Simulation summary

L12 TiPt3 (space group Pm-3m) was studied in DFT (r2SCAN), where its average Fermi velocity equals 2.971 10⁵ m/s.
face-centered cubic Mg was studied in DFT-PBE (remark: doubtful), where its average Fermi velocity equals 11.55 10⁵ m/s and its relative energy vs. the P63/mmc polymorph equals -1.72 meV per atom.
Within AM05, zinc blende MnN (space group F4̄3m, No. 216) is found to have an average Fermi velocity of 1.391 10⁵ m/s.
CuPbO₂ (space group P4mm, No. 99) was studied in DFT-PBE, where its average Fermi velocity equals 4.998 10⁵ m/s.
hcp Ir (at 15 GPa) was studied in TPSS (remark: doubtful), where its average Fermi velocity equals 5.544 10⁵ m/s.
Within DFT-PBEsol, NiFe (space group P6̄m2, No. 187) is found to have an average Fermi velocity of 3.329 10⁵ m/s, a spin polarization near E_F of -47.84 % and a largest on-site spin moment of 2.432 μB. As measured, NiFe (alloy, Fm-3m) has an ordered moment of 2.6 μB (for Fe, neutron diffuse scattering).
Within WC, BaPtSn (space group P-6m2) (remark: doubtful) is found to have an average Fermi velocity of 4.267 10⁵ m/s.
Within DFT (r2SCAN), GaBNSb (space group P3m1, No. 156) (remark: doubtful) is found to have an average Fermi velocity of 9.453 10⁵ m/s.
Within DFT-PBEsol, MgPb (space group Pmma) (+1.5% biaxial strain in the (001) plane) is found to have an average Fermi velocity of 11.20 10⁵ m/s and an average of the two in-plane principal stresses (tension taken as positive) of 1.067 GPa.
VSbCl (space group P3m1, No. 156) was studied in vdW-DF-cx (remark: not the ground state), where its average Fermi velocity equals 1.692 10⁵ m/s and its largest on-site spin moment equals 0.982 μB.
1T-VS₂ (on the lattice of TaS2) was studied in DFT (LDA), where its average Fermi velocity equals 2.551 10⁵ m/s and its largest on-site spin moment equals 0.480 μB.
FeCoPtNi (space group Pmmm, No. 47) was studied in SCAN (remark: doubtful), where its average Fermi velocity equals 5.366 10⁵ m/s.
Within rSCAN, CuSiSb₂ (space group P4/mmm, No. 123) (at 6 GPa) (remark: doubtful) is found to have an average Fermi velocity of 10.73 10⁵ m/s.
Within AM05, PtAg₃ (space group Pm3̄m, No. 221) is found to have an average Fermi velocity of 8.183 10⁵ m/s.
ordered W₀.₅Mo₀.₅N (space group P3m1, No. 156) (+2% biaxial strain in the (10-10) plane, other dimensions held) was studied in DFT (r2SCAN) (remark: doubtful), where its average Fermi velocity equals 3.448 10⁵ m/s.
Within DFT (r2SCAN), NiAl₂ (space group P3̄m1, No. 164) (+0.5% biaxial strain in the (0001) plane) (remark: doubtful) is found to have an average Fermi velocity of 6.088 10⁵ m/s.
TlGaBi₂ (space group P4/mmm, No. 123) (+1.6% uniaxial strain along [100], other dimensions held) was studied in DFT-PBE (remark: doubtful), where its average Fermi velocity equals 6.037 10⁵ m/s.
Within DFT-PBEsol, HfMoN₂ (space group P3̄m1, No. 164) (remark: doubtful) is found to have an average Fermi velocity of 3.458 10⁵ m/s.
NbTiSi2 (space group Cmmm) was studied in DFT (r2SCAN) (remark: doubtful), where its average Fermi velocity equals 4.553 10⁵ m/s.
TaNbC (space group P3m1) (-3% biaxial strain in the (11-20) plane) was studied in DFT-PBE (remark: doubtful), where its average Fermi velocity equals 3.284 10⁵ m/s.
hexagonal close-packed Lu (at 6 GPa) was studied in DFT-PBEsol (remark: doubtful), where its average Fermi velocity equals 3.136 10⁵ m/s.
Within DFT-PBE, B2 IrAl (space group Pm3̄m, No. 221) (at 2 GPa) is found to have an average Fermi velocity of 3.831 10⁵ m/s.
Within DFT-PBE, L12 PtAu₃ (space group Pm3̄m, No. 221) is found to have an average Fermi velocity of 6.371 10⁵ m/s.
fcc Sb (space group Fm3̄m, No. 225) was studied in DFT-PBEsol (remark: doubtful), where its average Fermi velocity equals 14.01 10⁵ m/s.